Measurements on bulk AlH3 (R-3c) find an optical gap of 3.72 eV (powder, UV-vis diffuse reflectance absorption edge). Within HSE06@PBE, α-aluminum trihydride(11-20) (4.5 Å thick layer) is found to have a calculated E_g (direct) of 4.190 eV.
trigonal MnCoS2 (space group P-3m1) was studied in PBE, where its DOS within ~0.2 eV of E_F equals 0.539 states/eV per atom, its spin polarization ratio near the Fermi energy equals 14.98 % and its maximum local spin moment equals 2.583 μ_B.
O substituting for N (site 4 of 4) in Ge3Si3N8 (space group Imm2) (1 in 16) was studied in r2SCAN, where its substitution energy E_sub equals -0.34 eV.
Within SevenNet-0 (machine-learned potential), a neutral O-site vacancy (site 2 of 2) in Rh2O3(II)-type aluminum(III) oxide (40-atom cell, O-rich growth conditions) is found to have a formation energy E_f of 7.61 eV.
Within PBE, an Ir atom occupying a Co lattice site in cobalt triphosphide skutterudite (sublattice concentration 1/8) is found to have a lattice parameter along the a axis of 7.770 Å, an average bond length at the dopant site (6 nearest neighbors) of 2.330 Å and a relative change in volume per atom of 2.031 %.
Within PBE, hexagonal ScNbInC (space group P63mc) (remark: without LO-TO splitting) is found to have a maximum zone-center phonon frequency (no LO-TO splitting) of 567 cm⁻¹.
In the lab, Si3N4 (amorphous) shows an electron affinity of 2.1 eV. β-trisilicon tetranitride(0001) (space group P63/m) (4.4 Å thick layer) was studied in revPBE+D3, where its EA equals 4.65 eV.
orthorhombic TiPtSi2 (space group Pmc21) was studied in PBE, where its DOS within ~0.2 eV of E_F equals 0.445 states/eV per atom, its Hill-averaged shear modulus G_H equals 37.75 GPa, its VRH Young's modulus equals 104.3 GPa, its ν_VRH equals 0.382, its polycrystalline longitudinal sound velocity equals 4.884 km/s and its transverse sound velocity v_t of the polycrystalline aggregate equals 2.134 km/s.
Within PBEsol, the (110) surface of PtAl (space group P4/mmm) (9.1 Å film) (remark: doubtful: it includes the strain energy of another functional's geometry) is found to have a surface energy σ of 1.11 J/m2.
Within LDA, chalcopyrite copper aluminium disulphide(110) (3.8 Å thick layer) is found to have an EA of 3.28 eV.
Within PET-OMat-S (machine-learned potential), a Hf atom occupying a Zr lattice site in tetragonal ZrN (zirconium(III) nitride) (space group I4/mmm) (-0.75% (001) epitaxial strain, dopant fraction 1/16) is found to have a substitution energy E_sub of -0.05 eV.
Experiment gives Cs2O (R-3m) a band gap of 2.0 eV (n-type). anti-CdCl2-type dicesium oxide(11-20) (18.6 Å thick layer) was studied in r2SCAN, where its calculated band-gap energy equals 1.13 eV.
monoclinic ordered AlP0.5Sb0.5 (space group Cm) was studied in PBE0@PBE, where its calculated band-gap energy equals 1.74 eV.
A Hg atom occupying an In lattice site (site 1 of 2) in defect chalcopyrite zinc indium selenide (sublattice concentration 1/10) was studied in LDA, where its substitution energy E_sub equals 1.64 eV.
epsilon-titanium(II) oxide(10-11) (4.7 Å thick layer) was studied in PBEsol, where its calculated band-gap energy equals 0.00 eV.
orthorhombic TiMo3CN(100) (space group Imm2) (6.4 Å thick layer) was studied in LDA (remark: doubtful: it includes the strain energy of another functional's geometry), where its surface energy σ equals 2.67 J/m2.